Simulation summary

With r²SCAN, we obtain for tetragonal TaNaSO₂ (space group P4/mmm, tetragonal) (-2% biaxial strain in the (110) plane) a calculated minimum direct energy gap of 1.703 eV.
With LDA, we obtain for trigonal MoNbSSe₃ (space group P3m1, trigonal) a density of states within about 0.2 eV of the Fermi energy of 0.457 states/eV per atom.
Calculations on monoclinic Ta₆CN₂ (space group C2/m, monoclinic) with GGA-PBEsol yield a ΔHf of -0.87 eV per atom.
With AM05, we obtain for monoclinic AlGa₂Sb₃ (space group Cm, monoclinic) a calculated energy gap of 0.16 eV.
Calculations on a two-dimensional crystal of NbVS₄ (+1% uniaxial strain along a shortest lattice vector) with MACE-MPA-0 (machine-learned potential) yield an E_strain of 0.918 meV/atom and a uniaxial membrane stress (negative in compression) of 0.954 N/m.
Calculations on tetragonal InAuMnZr (space group P4mm, tetragonal) (+1% biaxial strain in the (110) plane) with GGA-PBE yield a lattice parameter a of 3.466 Å, a unit-cell parameter c of 6.479 Å, a crystallographic density Dx of 9.772 g cm⁻³, a mean NN distance of 2.878 Å, a distance from indium to the closest atom in its first coordination shell of 2.927 Å and a largest In–ligand distance in the first coordination shell of 3.466 Å.
With GGA-PBEsol, we obtain for orthorhombic W₃TaO₈ (space group Pmmm, orthorhombic) (-0.75% biaxial strain in the (100) plane) a volume per atom of 11.0 Å³ per atom.
Calculations on a sheet of TaWO4 with GGA-PBE yield a mean NN distance of 2.052 Å, a distance between the outermost atomic planes of 2.398 Å, a lattice parameter a of 2.906 Å, a cell length b of 5.050 Å and a mean O-site bond distance (CN = 3) of 2.064 Å.
As measured, GaLiSiO4 (R3) has a volume of 11.64 Å³/atom (diffraction). With r²SCAN, we obtain for monoclinic GaLiSiO₄ (space group C2/m, monoclinic) a volume per atom of 9.4 Å³ per atom.
With r²SCAN, we obtain for hexagonal AlLuO₃ (space group P6₃/mmc, hexagonal) a ΔHf of -3.58 eV per atom.
With GGA-PBEsol, we obtain for orthorhombic Zn₂CdMgO₄ (space group Amm2, orthorhombic) (+1.6% uniaxial strain along [010]) a lattice parameter a of 3.296 Å, a cell length b of 7.980 Å, a unit-cell parameter c of 8.243 Å, a crystallographic density Dx of 5.077 g cm⁻³, a mean NN distance of 1.991 Å and a distance from cadmium to the closest atom in its first coordination shell of 2.124 Å.
With PET-OMat-S (machine-learned potential), we obtain for monoclinic GaRb₃P₂ (space group C2/c, monoclinic) a ΔHf of -0.37 eV per atom.